## rock-salt LaAs in Fm-3m
PET-OMAD-S (machine-learned potential) results
Poisson's ratio from the Hill-averaged bulk and shear moduli: 0.398
longitudinal sound velocity vl (polycrystalline): 4.065 km s⁻¹
polycrystalline shear wave velocity: 1.675 km s⁻¹
Debye temperature from elastic constants: 183.9 K

## rocksalt CsF
DFT (PBEsol) results
Poisson's ratio from the Hill-averaged bulk and shear moduli: 0.316
longitudinal sound velocity vl (polycrystalline): 2.919 km s⁻¹
polycrystalline shear wave velocity: 1.514 km s⁻¹
Debye temperature from elastic constants: 169.4 K
experimental value: Poisson's ratio = 0.323 (NaCl structure, polycrystal, 298 K, Voigt-Reuss-Hill average of single-crystal constants, from single-crystal elastic constants), Debye temperature = 245 K

## cubic AlN in F-43m
DFT (PBEsol) results
Poisson's ratio from the Hill-averaged bulk and shear moduli: 0.253
longitudinal sound velocity vl (polycrystalline): 10.54 km s⁻¹
polycrystalline shear wave velocity: 6.061 km s⁻¹
Debye temperature from elastic constants: 915.2 K
experimental value: AlN (hexagonal, P63mc): Poisson's ratio = 0.25 (ceramic); AlN (wurtzite, P63mc): longitudinal speed of sound = 11354 m/s, or 11.354 km/s, transverse speed of sound = 6333 m/s, Debye temperature = 962 K (for T < 300 K)

## zincblende ZnO, (001) in-plane biaxial strain of +2%
DFT (PBEsol) results
Poisson's ratio from the Hill-averaged bulk and shear moduli: 0.372
longitudinal sound velocity vl (polycrystalline): 5.822 km s⁻¹
polycrystalline shear wave velocity: 2.625 km s⁻¹
Debye temperature from elastic constants: 386.5 K
experimental value: unstrained ZnO (P63mc): Debye temperature = 416 K; unstrained ZnO (hexagonal, P63mc): Poisson's ratio = 0.358 (polycrystal, 293 K); unstrained ZnO (zincite, P63mc): longitudinal speed of sound = 6.4 km/s, transverse speed of sound = 2.803 km/s (polycrystal, 298 K, 99% dense, ultrasonic interferometry)

## β-HgS in F-43m
DFT (PBEsol) results
Poisson's ratio from the Hill-averaged bulk and shear moduli: 0.382
longitudinal sound velocity vl (polycrystalline): 3.266 km s⁻¹
polycrystalline shear wave velocity: 1.427 km s⁻¹
Debye temperature from elastic constants: 163.1 K
experimental value: HgS (cinnabar, P3121): longitudinal speed of sound = 2.4 km/s, transverse speed of sound = 1.27 km/s; HgS (phase not stated): Debye temperature = 152 K (calorimetric, extrapolated to 0 K)

## B2 IrAl in Pm-3m
DFT (PBE) results
Poisson's ratio from the Hill-averaged bulk and shear moduli: 0.328
longitudinal sound velocity vl (polycrystalline): 5.135 km s⁻¹
polycrystalline shear wave velocity: 2.600 km s⁻¹
Debye temperature from elastic constants: 362.5 K

## fcc La in Fm-3m
PET-OMAD-S (machine-learned potential) results
Poisson's ratio from the Hill-averaged bulk and shear moduli: 0.472
longitudinal sound velocity vl (polycrystalline): 2.094 km s⁻¹
polycrystalline shear wave velocity: 0.486 km s⁻¹
Debye temperature from elastic constants: 51.12 K
experimental value: Poisson's ratio = 0.28 (fcc, polycrystal, derived from measured elastic moduli), Debye temperature = 140 K (β, 0 K, calorimetric); La (P63/mmc): transverse speed of sound = 1.486 km/s (293 K); La (hexagonal, P63/mmc): longitudinal speed of sound = 2770 m/s (293 K)

## zincblende GaP
DFT (PBEsol) results
Poisson's ratio from the Hill-averaged bulk and shear moduli: 0.242
empirical Vickers hardness estimate: 7.955 GPa
longitudinal sound velocity vl (polycrystalline): 6.103 km s⁻¹
polycrystalline shear wave velocity: 3.561 km s⁻¹
Debye temperature from elastic constants: 432.3 K
experimental value: Poisson's ratio = 0.244 (isotropic average of measured elastic constants), Knoop hardness = 950 kgf/mm² (zinc-blende), longitudinal speed of sound = 6.32 km/s (298 K), transverse speed of sound = 3.75 km/s, Debye temperature = 446 K (300 K)

## RbF in Fm-3m, fixed CsF cell
DFT (PBEsol) results
Poisson's ratio from the Hill-averaged bulk and shear moduli: 0.177
longitudinal sound velocity vl (polycrystalline): 2.557 km s⁻¹
polycrystalline shear wave velocity: 1.602 km s⁻¹
Debye temperature from elastic constants: 176.4 K
experimental value: unstrained RbF (Fm-3m): Poisson's ratio = 0.276 (298.15 K), Debye temperature = 228 K; unstrained RbF (rock salt, Fm-3m): longitudinal speed of sound = 3.416 km/s (295 K, Hill average of single-crystal constants, ultrasonic pulse), transverse speed of sound = 1.82 km/s (polycrystal)

## BaCl2 in Fm-3m, on the lattice of SrCl2
PBE+D3(BJ) results
Poisson's ratio from the Hill-averaged bulk and shear moduli: 0.388
longitudinal sound velocity vl (polycrystalline): 4.307 km s⁻¹
polycrystalline shear wave velocity: 1.845 km s⁻¹
Debye temperature from elastic constants: 204.4 K

## rock-salt NbC in Fm-3m
DFT (PBEsol) results
Poisson's ratio from the Hill-averaged bulk and shear moduli: 0.236
longitudinal sound velocity vl (polycrystalline): 8.681 km s⁻¹
polycrystalline shear wave velocity: 5.104 km s⁻¹
Debye temperature from elastic constants: 757.2 K
experimental value: Poisson's ratio = 0.22 (experiment of Brown et al. 1966), Debye temperature = 637 K (NaCl type, 298 K, diffraction, X-ray Debye-Waller factors)

## ullmannite NiSbS
DFT (PBEsol) results
Poisson's ratio from the Hill-averaged bulk and shear moduli: 0.279
longitudinal sound velocity vl (polycrystalline): 5.256 km s⁻¹
polycrystalline shear wave velocity: 2.910 km s⁻¹
Debye temperature from elastic constants: 377.3 K
experimental value: Debye temperature = 310 K (calorimetric, low-temperature heat capacity)

## rocksalt NaBr in Fm-3m
PET-OMAD-S (machine-learned potential) results
Poisson's ratio from the Hill-averaged bulk and shear moduli: 0.252
longitudinal sound velocity vl (polycrystalline): 3.369 km s⁻¹
polycrystalline shear wave velocity: 1.940 km s⁻¹
Debye temperature from elastic constants: 216.2 K
experimental value: Poisson's ratio = 0.26, longitudinal speed of sound = 3.28 km/s (at 298 K), transverse speed of sound = 1.928 km/s (rock salt, 298 K, Hill average of single-crystal elastic constants, ultrasonic pulse), Debye temperature = 225 K (rocksalt, calorimetric, low-temperature limit)

## cubic SrCl2
PBE+D3(BJ) results
Poisson's ratio from the Hill-averaged bulk and shear moduli: 0.327
longitudinal sound velocity vl (polycrystalline): 4.236 km s⁻¹
polycrystalline shear wave velocity: 2.149 km s⁻¹
Debye temperature from elastic constants: 236.2 K
experimental value: Poisson's ratio = 0.327 (fluorite, 298 K, Hill average of single-crystal constants, Brillouin scattering elastic constants), longitudinal speed of sound = 4.152 km/s (fluorite, single crystal, 300 K, isotropic Hill average from single-crystal elastic constants, ultrasonic pulse), transverse speed of sound = 2.168 km/s (fluorite, single crystal, 300 K, isotropic Hill average from single-crystal elastic constants, ultrasonic pulse), Debye temperature = 235.7 K (fluorite, single crystal, 300 K, from elastic constants, isotropic Hill average from single-crystal elastic constants, ultrasonic pulse)

## B1 CaSe, uniaxially strained by +2.25% along [001]
DFT (PBEsol) results
Poisson's ratio from the Hill-averaged bulk and shear moduli: 0.220
longitudinal sound velocity vl (polycrystalline): 4.922 km s⁻¹
polycrystalline shear wave velocity: 2.950 km s⁻¹
Debye temperature from elastic constants: 329.4 K

## zincblende InP in F-43m, uniaxially strained by +2.4% along [110]
DFT (PBEsol) results
Poisson's ratio from the Hill-averaged bulk and shear moduli: 0.284
longitudinal sound velocity vl (polycrystalline): 4.747 km s⁻¹
polycrystalline shear wave velocity: 2.606 km s⁻¹
Debye temperature from elastic constants: 293.6 K
experimental value: unstrained InP (F-43m): Poisson's ratio = 0.292 (isotropic average of measured elastic constants), transverse speed of sound = 3.1 km/s; unstrained InP (zincblende, F-43m): longitudinal speed of sound = 5.13 km/s (300 K), Debye temperature = 321 K (0 K)

## zinc-blende GaAs in F-43m, at 4 GPa
DFT (PBEsol) results
Poisson's ratio from the Hill-averaged bulk and shear moduli: 0.283
longitudinal sound velocity vl (polycrystalline): 5.149 km s⁻¹
polycrystalline shear wave velocity: 2.834 km s⁻¹
Debye temperature from elastic constants: 337.8 K
experimental value: GaAs (F-43m) at ambient pressure: Poisson's ratio = 0.24, longitudinal speed of sound = 5.15 km/s (acoustic velocity for backward Brillouin scattering), transverse speed of sound = 3.35 km/s (single crystal, 300 K, piezoelectrically active shear mode), Debye temperature = 360 K (300 K)

## zinc-blende BeSe in F-43m
DFT (PBEsol) results
Poisson's ratio from the Hill-averaged bulk and shear moduli: 0.226
longitudinal sound velocity vl (polycrystalline): 5.920 km s⁻¹
polycrystalline shear wave velocity: 3.524 km s⁻¹
Debye temperature from elastic constants: 453.0 K

## Rh2CuAl in Pmm2
DFT (r2SCAN) results
Poisson's ratio from the Hill-averaged bulk and shear moduli: 0.320
longitudinal sound velocity vl (polycrystalline): 5.908 km s⁻¹
polycrystalline shear wave velocity: 3.043 km s⁻¹
Debye temperature from elastic constants: 428.9 K

## rock-salt BaS in Fm-3m, at 1 GPa
DFT (PBEsol) results
Poisson's ratio from the Hill-averaged bulk and shear moduli: 0.277
longitudinal sound velocity vl (polycrystalline): 4.382 km s⁻¹
polycrystalline shear wave velocity: 2.435 km s⁻¹
Debye temperature from elastic constants: 256.8 K

## MoH2 in Fm-3m
DFT (PBE) results
Poisson's ratio from the Hill-averaged bulk and shear moduli: 0.307
longitudinal sound velocity vl (polycrystalline): 6.629 km s⁻¹
polycrystalline shear wave velocity: 3.496 km s⁻¹
Debye temperature from elastic constants: 604.0 K

## antifluorite Rb2S, at 2 GPa
DFT (PBEsol) results
Poisson's ratio from the Hill-averaged bulk and shear moduli: 0.360
longitudinal sound velocity vl (polycrystalline): 3.357 km s⁻¹
polycrystalline shear wave velocity: 1.571 km s⁻¹
Debye temperature from elastic constants: 162.0 K

## LuN in Fm-3m
DFT (PBEsol) results
Poisson's ratio from the Hill-averaged bulk and shear moduli: 0.176
longitudinal sound velocity vl (polycrystalline): 5.692 km s⁻¹
polycrystalline shear wave velocity: 3.569 km s⁻¹
Debye temperature from elastic constants: 496.9 K

## rocksalt SrS, under +4.5% shear between [001] and [110]
DFT (PBEsol) results
Poisson's ratio from the Hill-averaged bulk and shear moduli: 0.234
longitudinal sound velocity vl (polycrystalline): 5.151 km s⁻¹
polycrystalline shear wave velocity: 3.036 km s⁻¹
Debye temperature from elastic constants: 335.7 K